Calculations on tetragonal Fe₂B with optB88-vdW yield a local spin moment on Fe of 1.85 μB. Experimentally, Fe2B (I4/mcm) has an ordered moment of 1.9 μB (tetragonal CuAl2-type, for Fe).

Calculations on B1 RbF with BEEF-vdW (remark: without LO-TO splitting) yield a highest optical phonon frequency at Γ of 125 1/cm. Experiment gives it a highest zone-centre phonon of 156 cm⁻¹ (far-infrared reflection).

Calculations on CdBiO₂Cl (P2₁/m, #11) (structure relaxed with r2SCAN+rVV10) with QSGW yield a computed Eg^dir of 5.65 eV.

Calculations on InCuTe₂ (I4̄2d, #122) with AM05 yield a K0 of 48 GPa. Experiment gives it a bulk modulus of 36 GPa (chalcopyrite).